Computed values

DFT-r2SCAN predicts that Ga3P2Sb in Imm2 has a volume per atom of 22.8 Å³ per atom.
PET-MAD-S 1.6 (machine-learned potential) predicts that orthorhombic ordered Sc$_{0.75}$In$_{0.25}$N in Cmmm, #65 ((001) in-plane biaxial strain of +1.5%) has a volume per atom of 11.9 Å³ per atom.
DFT-HSE06 gives monoclinic Cu$_5$In in C2/m, #12 ((001) in-plane biaxial strain of -3%) a volume per atom of 13.1 Å³ per atom.
DFT-PBEsol predicts that rhombohedral AlB$_4$N$_5$ in R3m, #160 ((0001) in-plane biaxial strain of -1%) has a volume per atom of 6.6 Å³ per atom.
DFT-HSE06 predicts that orthorhombic CoAu$_2$CuSn$_2$ in Immm, #71 (+0.75% axial strain in the [100] direction) (remark: not the ground state; doubtful) has a volume per atom of 18.4 Å³ per atom.
DFT-r2SCAN gives hexagonal PdSn in P6$_3$/mmc, #194 a volume per atom of 20.1 Å³ per atom. In experiments on PdSn (Pnma), the volume is 18.74 Å³/atom (diffraction).
DFT-PBEsol predicts that TaNbNi in P4/nmm has a volume per atom of 15.2 Å³ per atom.
BEEF-vdW predicts that CaCu4As2 in R-3m has a volume per atom of 16.7 Å³ per atom.
PET-OMat-S (machine-learned potential) predicts that tetragonal SnSe$_3$ in P4/mmm, #123 has a volume per atom of 25.2 Å³ per atom.
DFT-r2SCAN predicts that tetragonal B$_2$NP in P$\bar{4}$m2, #115 (4 GPa) has a volume per atom of 8.6 Å³ per atom.
MACE-MPA-0 (machine-learned potential) predicts that cubic perovskite BaCrO3 in Pm-3m (remark: not the ground state) has a volume per atom of 12.9 Å³ per atom.
DFT-r2SCAN predicts that tetragonal SnSi$_2$ in I$\bar{4}$m2, #119 ((001) in-plane biaxial strain of +2%) has a volume per atom of 25.2 Å³ per atom.
LC-ωPBE gives rhombohedral RbIrS$_2$ in R$\bar{3}$m, #166 a volume per atom of 20.3 Å³ per atom.
PET-OMat-S (machine-learned potential) gives PtCuAl2 in I4/mmm (remark: doubtful: it relaxed to a cell whose proportions differ from the given one's by over 8%) a volume per atom of 14.0 Å³ per atom.
DFT-PBEsol predicts that SnGe4C in I-4m2 (+0.75% biaxial strain in the (001) plane) has a volume per atom of 20.6 Å³ per atom.
DFT-r2SCAN predicts that rhombohedral Ti$_3$NbC$_4$ in R$\bar{3}$m, #166 has a volume per atom of 10.4 Å³ per atom.
r2SCAN+rVV10 predicts that Mg2CdS3 in Cc has a volume per atom of 23.3 Å³ per atom.
DFT (LDA) predicts that rhombohedral Hf$_2$CS in R3m, #160 has a volume per atom of 14.2 Å³ per atom.
DFT-HSE06 gives Ca4PBiCl2 in P2/m a volume per atom of 28.8 Å³ per atom.
HISS gives tetragonal Sr$_2$ZnGa$_3$Al$_4$ in P$\bar{4}$m2, #115 a volume per atom of 21.0 Å³ per atom.
r2SCAN+rVV10 predicts that tetragonal Ta$_8$Si$_3$C in P422, #89 has a volume per atom of 15.2 Å³ per atom.
DFT-PBEsol predicts that tetragonal Cs$_2$SnCl$_4$IBr in I4mm, #107 has a volume per atom of 33.8 Å³ per atom.
DFT (LDA) predicts that tetragonal K$_2$MgCl$_2$I$_2$ in I4/mmm, #139 has a volume per atom of 29.0 Å³ per atom.
DFT-PBEsol predicts that burnt lime (CaO) (-0.8% axial strain in the [110] direction) has a volume per atom of 13.6 Å³ per atom. When unstrained CaO (Fm-3m) is measured, the volume is 13.92 Å³/atom (298 K, diffraction).
DFT-r2SCAN gives Ba2N in P4/nmm a volume per atom of 45.3 Å³ per atom. Experiment gives Ba2N (R-3m) a volume of 35.03 Å³/atom (293 K, diffraction).
DFT-PBEsol gives tetragonal strontium acetylide ((100) in-plane biaxial strain of +0.5%) a volume per atom of 18.7 Å³ per atom. When unstrained SrC2 (I4/mmm) is measured, the volume is 19.09 Å³/atom (diffraction).
DFT-HSE06 gives LaCO in C2/m a volume per atom of 17.2 Å³ per atom.
DFT-PBEsol gives rhombohedral SrMgCu$_2$ in R$\bar{3}$m, #166 a volume per atom of 22.2 Å³ per atom.
DFT-r2SCAN gives tetragonal RbKMgCl$_4$ in I4mm, #107 a volume per atom of 28.1 Å³ per atom.
DFT-r2SCAN gives Nb3WNi2Al6 in R3m a volume per atom of 14.5 Å³ per atom.
DFT-HSE06 gives monoclinic ordered Na$_{0.5}$Li$_{0.5}$AuF$_4$ in C2/m, #12 a volume per atom of 14.8 Å³ per atom.
WC gives cubic rubidium hexafluorotantalate(V) (RbTaF$_6$) in Fm$\bar{3}$m, #225 (-1% axial strain in the [001] direction) a volume per atom of 25.4 Å³ per atom.